Computed values

| crystal | space group | case | theory | remark | result | lab value |
|---|---|---|---|---|---|---|
| hexagonal TlBaS6I | P-6m2 | - | hybrid DFT (HSE06) | - | V/N 34 Å³ per atom | - |
| monoclinic ordered Ba0.2Ca0.8O | C2/m | - | hybrid DFT (HSE06) | - | calculated band-gap energy 4.6 eV | - |
| tetragonal ZnZr2Mg2 | I4/mmm | - | DFT (PBEsol) | - | C33 89.56 GPa; C44 59.58 GPa; VRH Poisson's ratio 0.281; longitudinal sound speed in the polycrystalline material 4.927 km/s; polycrystalline shear wave velocity 2.717 km/s; Debye temperature from elastic constants 331.7 K | - |
| FeSi-type MnSi | - | +2.25% biaxial strain parallel to (001), zero out-of-plane strain | PET-OMat-S (machine-learned potential) | - | lowest optical-branch frequency at the BZ center (negative for an imaginary mode) 186.6 cm-1 | - |
| tetragonal CaCs2H2F2 | I4/mmm | at 2 GPa | DFT (LDA) | - | one-third of the trace of the high-frequency dielectric tensor 3.005; directionally averaged long-wavelength refractive index 1.734; optical anisotropy Δn (n_e − n_o) -0.014 | - |
| Ca2CuAl7 | P4mm | - | PET-OMAD-S (machine-learned potential) | - | C44 35.92 GPa; VRH Poisson's ratio 0.264; longitudinal sound speed in the polycrystalline material 6.136 km/s; polycrystalline shear wave velocity 3.475 km/s; Debye temperature from elastic constants 427.0 K | - |
| tetragonal Al2InP3 | I-4m2 | - | DFT (LDA) | - | V/N 21 Å³ per atom | - |
| tetragonal Al3Ni2Ru | P4/mmm | - | DFT (PBEsol) | without LO-TO splitting | highest optical phonon frequency at Γ 379 cm-1 | - |
| tetragonal Zn2FeMnY4C2 | I4/mmm | - | hybrid DFT (HSE06) | - | calculated band-gap energy 0.0 eV | - |
| triclinic HgCd2S2Se | P1 | - | DFT (LDA) | doubtful: it includes the strain energy of another functional's geometry | ΔE_f -0.4 eV per atom | - |
| Ta3Nb3Ru2 | I4mm | - | hybrid DFT (HSE06) | - | density of states within about 0.4 eV of the Fermi energy 0.420 states/eV per atom; largest normal-mode wavenumber at the simulation cell's Brillouin-zone center 249.0 cm-1; Ta3Ru–Nb3Ru mixing energy (P4/mmm endmembers as reference) 14.49 meV/atom | - |
| Mg4Te3S | Cm | - | DFT (PBEsol) | - | bulk modulus B_0 39 GPa | - |
| orthorhombic CuGeO3 | Pmma | ε_[010] = -1%, uniaxial | r2SCAN+D3(BJ) | not the ground state | longest O bond length in the first coordination shell 1.927 Å; average transverse strain 0.346 % | - |
| tetragonal GaZn2SrSi | I4mm | - | HSE12s | without LO-TO splitting | highest optical phonon frequency at Γ 314 cm-1 | - |
| monoclinic ScYK2Te4 | P2/m | - | PBEsol+D3(BJ)-ATM | - | ΔE_f -1.3 eV per atom | - |
| rhombohedral NiCrF6 | R-3 | - | DFT (PBEsol) | - | V/N 11 Å³ per atom | - |
| rhombohedral Nb2TaB6 | R-3m | - | rSCAN | - | density of states within about 0.2 eV of the Fermi energy 0.336 states/eV per atom | - |
| NbZrCu2 | P4mm | - | DFT (r2SCAN) | - | mass per unit volume 8.000 g/cc; mean NN distance 2.651 Å; length of lattice vector a 3.234 Å; c-axis length 6.177 Å; average distance from the Nb site to its 5 nearest neighbors 2.688 Å | - |
| trigonal Al3NPAs | P3m1 | [1-100] axis strained by +2%, remaining dimensions unchanged | DFT (PBEsol) | - | E(ε) − E(0) 2.630 meV/atom; uniaxial stress (tension positive) 2.358 GPa | - |
| tetragonal Cd5OS4 | I-4m2 | - | r2SCAN+D3(BJ) | - | V/N 23 Å³ per atom | - |
| monoclinic RbPBr6 | C2/m | (001) in-plane biaxial strain of -1.5% | DFT (r2SCAN) | - | lowest optical-branch frequency at the BZ center (negative for an imaginary mode) 18.96 cm-1 | - |
| orthorhombic IrAsS | Pca21 | - | DFT (PBEsol) | - | Hill-averaged shear modulus G_H 118.8 GPa; polycrystalline Young's modulus (Hill) 295.2 GPa; VRH Poisson's ratio 0.242; longitudinal sound speed in the polycrystalline material 5.817 km/s; polycrystalline shear wave velocity 3.393 km/s | - |
| tetragonal Si5C | I-4m2 | - | GFN1-xTB (tight binding) | - | calculated band-gap energy 0.0 eV | - |
| monoclinic NaKTeBr4Cl2 | C2 | - | DFT (r2SCAN) | - | lowest optical-branch frequency at the BZ center (negative for an imaginary mode) 17.17 cm-1 | - |
| orthorhombic ordered In0.5Al0.5Se | Pnma | - | DFT (PBEsol) | - | lowest optical-branch frequency at the BZ center (negative for an imaginary mode) 25.97 cm-1 | - |
| hexagonal CuPtSr2As2 | P-6m2 | - | DFT (PBEsol) | - | ΔE_f -0.9 eV per atom | - |
| cubic GaCuPdMg | F-43m | - | rVV10+SOC | - | bulk modulus B_0 101 GPa | - |
| rhombohedral Sb2Se2Te | R-3m | strained +4.5% in shear between [11-20] and [0001] | r2SCAN+D3(BJ) | - | E(ε) − E(0) 3.871 meV/atom; tangential stress 0.926 GPa | - |
| rhombohedral Sr2KO6I | R-3 | (11-20) in-plane biaxial strain of +1.5% | DFT (PBEsol) | - | static dielectric constant 11 | - |
| cubic perovskite FeSrO3 | - | (110) in-plane biaxial strain of -3% | hybrid DFT (HSE06) | - | calculated band-gap energy 0.0 eV | FeSrO3 (Pm-3m): band gap = 0.0 eV (film, ellipsometry) |
| rhombohedral Cu3Mg3Ge | R-3m | - | DFT (PBEsol) | without LO-TO splitting | highest optical phonon frequency at Γ 344 cm-1 | - |
| CaCu2SiS4 | I-42m | - | r2SCAN+D4 | - | lowest optical-branch frequency at the BZ center (negative for an imaginary mode) 66.13 cm-1; one-third of the trace of the high-frequency dielectric tensor 6.206; directionally averaged long-wavelength refractive index 2.491; optical anisotropy Δn (n_e − n_o) -0.111 | - |